First-principles data

RhCuTe4 [P2/m]; DFT-PBEsol; volume: 24 Å³/atom
Sc3WO [Pm-3m]; DFT-r2SCAN; volume: 17 Å³/atom
ScCuSi (scandium copper silicide) [P6₃/mmc], (0001)-plane biaxial strain: -1.6%; r2SCAN-L; volume: 16 Å³/atom
intermetallic Cu₂Al [P4/nmm]; r2SCAN+SOC; volume: 13 Å³/atom
intermetallic K₂Pt [Fm3̄m]; MACE-MPA-0+D3(BJ) (machine-learned potential); volume: 36 Å³/atom
Pb4SnSTe4 [R-3m]; DFT-PBEsol; volume: 31 Å³/atom
wurtzite ZnS [P63mc]; DFT-PBEsol; volume: 19 Å³/atom; vs experiment: volume 19.81 Å³/atom (diffraction)
rock-salt boron phosphide; rSCAN; volume: 10 Å³/atom; vs experiment: BP (F-43m): volume 11.68 Å³/atom (diffraction)
intermetallic Ta₂MoZn [P4/mmm]; optB88-vdW; volume: 16 Å³/atom
YRu2B2 [I4/mmm]; SevenNet-l3i5 (machine-learned potential); volume: 14 Å³/atom
LaCuAl5 [P4/mmm]; vdW-DF; volume: 21 Å³/atom
Si7C [Pmm2], +2.4% uniaxial strain along [010]; B1WC; volume: 17 Å³/atom
intermetallic RuCoNiAl₃ [P4mm], (001)-plane biaxial strain: +2%; MS-B86bl; volume: 13 Å³/atom
intermetallic Nb₆AlBi [Pm3̄]; vdW-DF3-opt1; volume: 18 Å³/atom
rock-salt SnP [Fm-3m]; SG4; volume: 21 Å³/atom
ZrNiCuSi₂ (zirconium nickel copper silicide) [I4̄m2], -2.4% uniaxial strain parallel to [100]; SOGGA; volume: 13 Å³/atom
intermetallic Zr₃CuGa₅ [P6̄2m]; DFT-PBEsol; volume: 17 Å³/atom
CoPt2Ni [P2/m], -1.2% biaxial strain in the (001) plane; DFT-r2SCAN; volume: 13 Å³/atom
ordered CaCu₂Te₁.₅Se₀.₅ [Cm], pressurized to 3 GPa; rev-vdW-DF2; volume: 22 Å³/atom
K₄HgSb₂ (potassium mercury antimonide) [R3̄m]; DFT-PBEsol; volume: 43 Å³/atom
LaFClI [R3m], +0.75% biaxial strain in the (0001) plane; HSE06+D3; volume: 29 Å³/atom
intermetallic InGa₂Sn [Fm3̄m]; DFT-PBEsol; volume: 22 Å³/atom
CdSbP [P3m1]; optB88-vdW; volume: 25 Å³/atom
La₆Te₄SO [C2/m]; MS-PBEl; volume: 29 Å³/atom
carbon [Fd3̄m], (110)-plane biaxial strain: -1.2%; DFT (LDA); volume: 5 Å³/atom; vs experiment: unstrained C (Fd-3m): volume 5.67 Å³/atom (293 K, diffraction)
SrCa₂N₂ (strontium calcium nitride) [P3̄m1]; DFT-PBEsol; volume: 18 Å³/atom
NiPS [P3m1]; rVV10; volume: 16 Å³/atom; vs experiment: NiPS (P213): volume 14.16 Å³/atom (diffraction)
intermetallic TaCu [Pnma]; PET-OMat-S (machine-learned potential); volume: 15 Å³/atom
intermetallic Rh₄Ni [I4/m]; DFT (LDA); volume: 13 Å³/atom
intermetallic CaMgAu₂Zn [F222]; MACE-MPA-0 (machine-learned potential); volume: 21 Å³/atom
intermetallic PtPb₂ [Fm3̄m]; LDA+SOC; volume: 24 Å³/atom
InGaB2Sb4 [Amm2]; DFT-r2SCAN; volume: 25 Å³/atom